Simulation summary

| Compound | Symmetry | Case | expt. | Theory | Remark | Result |
|---|---|---|---|---|---|---|
| Pt2GeSi | P21/m | +3% biaxial strain in the (010) plane | - | SevenNet-0 (machine-learned potential) | - | volume per atom 16.2 Å³/atom |
| GeSi5N8 | Pm | -1.2% biaxial strain in the (010) plane | - | DFT (PBEsol) | - | lattice constant a 7.603 Å; unit cell dimension b 2.965 Å; length of lattice vector c 7.638 Å; D_calc 3.611 g/cm³; nearest-neighbor distance averaged over all atoms 1.735 Å; shortest bond length from N to its first coordination sphere 1.712 Å |
| L10 MnPd | - | - | volume 14.84 Å³/atom (diffraction) | DFT (PBE) | not the ground state | volume per atom 15.2 Å³/atom |
| CdZnF4 | Cmmm | at 3 GPa | - | DFT (PBEsol) | without LO-TO splitting | highest Γ-point phonon frequency 509 cm⁻¹ |
| TiSnSe4 | - | two-dimensional (2D) nanosheet | - | vdW-DF2 | - | WF 6.05 eV |
| NaYF4 | R-3m | at 5 GPa | NaYF4 (β, fluorite structure, Fm-3m) at ambient pressure: density 3.87 g/cm³ (298 K) | DFT (LDA) | - | lattice constant a 3.783 Å; length of lattice vector c 17.47 Å; D_calc 4.322 g/cm³; nearest-neighbor distance averaged over all atoms 2.189 Å; shortest bond length from F to its first coordination sphere 2.099 Å; maximum first-shell bond length around fluorine 2.675 Å |
| RhCo | R-3m | - | - | DFT (PBEsol) | doubtful | total magnetic moment per atom 1.04 μ_B/atom |
| Cr2SeTe | Amm2 | -2.25% biaxial strain in the (100) plane | - | DFT (PBEsol) | - | electronic DOS in a window of about ±0.4 eV centered on the Fermi energy 0.699 states/eV per atom; maximum local spin moment 3.082 Bohr magnetons; energy difference ΔE with respect to the unstrained lattice 4.460 meV/atom; average in-plane stress (tensile positive) -1.580 GPa |
| Co2CuIn | P3m1 | - | - | LAK | - | electronic DOS in a window of about ±0.2 eV centered on the Fermi energy 0.834 states/eV per atom; maximum local spin moment 2.147 Bohr magnetons |
| cubic ReO3 | Pm-3m | started as R-3c | - | MACE-MPA-0 (machine-learned potential) | - | relative energy E_rel (reference: Pm-3m structure) 0.00 meV/atom |
| wolframite-type NiWO4 | - | -1.5% biaxial strain in the (001) plane | - | DFT (PBE) | - | CBM effective mass 0.84 m0 |
| Mo9PtRuCu | P4mm | - | - | DFT (r2SCAN) | doubtful: it includes the strain energy of another functional's geometry | formation energy per atom 0.14 eV atom⁻¹ |
| thiospinel MgCr2S4 | - | - | - | MACE-MPA-0 (machine-learned potential) | without LO-TO splitting | highest Γ-point phonon frequency 354 cm⁻¹ |
| AuInSe2 | P3m1 | - | - | DFT (r2SCAN) | - | electronic DOS in a window of about ±0.2 eV centered on the Fermi energy 0.171 states/eV per atom |
| brizziite (NaSbO3) | - | +1.2% biaxial strain in the (0001) plane | unstrained NaSbO3 (R-3): refractive index 1.75 (powder, commercial grade, about 95% pure), size of the birefringence 0.21 (at 589 nm, optically negative, rotary compensator) | DFT (PBE) | - | lowest zone-centre optic mode frequency (negative when imaginary) 144.0 cm⁻¹; mean electronic dielectric constant ε∞ 3.364; long-wavelength refractive index n∞ averaged over polarisation directions 1.834; signed birefringence (nε − nω) -0.257 |
| Sn3S4Se2 | - | two-dimensional (2D) nanosheet | - | HSE06@PBE | doubtful | valence band maximum below the vacuum level 6.60 eV |
| GaAlAsSb | R3m | - | - | PBE+D3(BJ) | - | B0 60 GPa |
| TaAl | Cmmm | - | - | PET-OMAD-S (machine-learned potential) | doubtful: it relaxed to a cell whose proportions differ from the given one's by over 8%; without LO-TO splitting | highest Γ-point phonon frequency 310 cm⁻¹ |
| PbCaRu2O6 | I-42m | - | - | DFT (r2SCAN) | - | total magnetic moment per atom 0.40 μ_B/atom |
| TaWTiN3 | P-6 | - | - | DFT (PBEsol) | - | volume per atom 10.6 Å³/atom |
| ZrPtGe | F-43m | - | - | PET-OMat-S (machine-learned potential) | - | shear modulus (VRH average) 57.11 GPa; VRH-averaged elastic modulus E 151.0 GPa; C11 198.2 GPa; C12 113.3 GPa; C44 69.65 GPa; Poisson's ratio (Voigt–Reuss–Hill average) 0.322 |
| NbW3S2Se6 | P3m1 | +2.4% biaxial strain in the (0001) plane | - | vdW-DF | - | theoretical energy band gap 0.00 eV |
| MoS2 | - | two-dimensional (2D) nanosheet, +4% biaxial strain in its plane | - | REBO (force field) | - | energy difference ΔE with respect to the unstrained lattice 53.87 meV/atom; average in-plane stress σ2D (+ tensile, − compressive) 6.898 N/m |
| ZnSnO3 | R32 | +2% biaxial strain in the (0001) plane | - | PBEsol+D3 | - | energy difference ΔE with respect to the unstrained lattice 9.107 meV/atom; average in-plane stress (tensile positive) 6.316 GPa |